Task: estimate the PBEsol result for Pt2CoNi2Al3 in R3m.
Answer: V/N 12.7 Å³ per atom

Task: estimate the PBEsol result for KNbO3 in Amm2.
Answer: V/N 12.8 Å³ per atom
When it is measured, the volume is 12.94 Å³/atom (diffraction).

Task: estimate the SevenNet-l3i5 (machine-learned potential) result for AuCO₃ in R-3c.
Answer: V/N 12.7 Å³ per atom

Q: What does PBEsol give for BaSrAu3Al4As in P-4m2 (2 + 2 superlattice)?
A: The V/N is 21.5 Å³ per atom.

Task: estimate the SevenNet-0 (machine-learned potential) result for CrMnAsP in P2₁ ((2+2) SL).
Answer: V/N 13.2 Å³ per atom

Task: estimate the CHGNet 0.3.0 (machine-learned potential) result for CdHgSe₂ in P-4m2 ((2+2) SL).
Answer: V/N 30.4 Å³ per atom

Q: What does r2SCAN give for Pb₃SeSI₂ in P2/m ((2+2) SL)?
A: The V/N is 36.7 Å³ per atom.

Q: What does MACE-MPA-0+D3(BJ) (machine-learned potential) give for InGaAs₂ in P3m1 ((3+3) SL)?
A: The V/N is 25.9 Å³ per atom.